Calculated properties

RhPt2Cu (Pmmm) by HSE06 -> volume per atom 14.0 Å^3/atom
SiP (C2/m), [010] axis strained uniaxially by -1.5% by r²SCAN+D3(BJ) -> computed VBM–CBM gap 1.16 eV; vs experiment: unstrained SiP (Cmc21): band gap 1.71 eV
Co2CrTe4 (P-42m) by rVV10+SOC (remark: not the ground state) -> electronic DOS in a window of about ±0.2 eV centered on the Fermi energy 0.835 states/eV per atom, maximum atom-resolved spin moment 0.836 μB, maximum on-site orbital magnetic moment (absolute value) 0.078 μB
SbGaO3 (Pcca) by PBEsol -> wavenumber of the lowest-lying optical phonon at the Brillouin zone centre (negative if imaginary) -91.50 cm⁻¹, average electronic part of the relative permittivity 5.274, static refractive index n(0) averaged over directions 2.296
ordered Ge0.1Sn0.9 (R3m) by SCAN -> electronic DOS in a window of about ±0.2 eV centered on the Fermi energy 0.080 states/eV per atom
Pd3ZnO6 (Cmmm) by r²SCAN+rVV10 -> volume per atom 10.9 Å^3/atom
SrNiAuZn2 (Cmcm) by LDA -> volume per atom 18.1 Å^3/atom
Sr6ZrO8 (Fm-3m), [111] axis strained uniaxially by +4.5% by CAM-B3LYP -> computed VBM–CBM gap 8.11 eV
Pd5PtCu2 (I4/mmm) by HSE06 -> formation energy from the elements -0.14 eV atom⁻¹
Ag2CuPSe4 (I-4) by MS-PBEl -> formation energy from the elements -0.06 eV atom⁻¹
Ti2CuAl3 (Cmmm), with the lattice vectors of Ti2PtAl3 by r2SCAN -> λ 0.198, electronic mean free path at T = 300 K 9.904 nm
KBa2O6I (Fm-3m) by HSE06 -> computed smallest direct gap 5.090 eV